Calculated properties

Formula & Symmetry & Theory & Volume [Å³/atom] & measured \\
\hline
aluminum phosphide (AlP) & P4$_{2}$/mnm & r²SCAN & 21.5 & - \\
Mo$_{5}$TaTi$_{2}$ & I4/mmm & PBEsol & 15.5 & - \\
AuCaIn$_{2}$ & Cmcm & HSE06 & 23.8 & volume = 23.29 Å³/atom (diffraction) \\
Ir$_{2}$PdZr & P4/mmm & HSE06 & 15.4 & - \\
Sc2In3YN6 & C2/m & r2SCAN+D3(BJ) & 12.4 & - \\
ordered RbKSe$_{0.75}$S$_{0.25}$ & Pm & r²SCAN & 35.2 & - \\
Hf$_{2}$PdSi$_{2}$ & Immm & BEEF-vdW & 16.7 & - \\
N$_{4}$Nb$_{2}$TiW & Pmm2 & rVV10 & 10.7 & - \\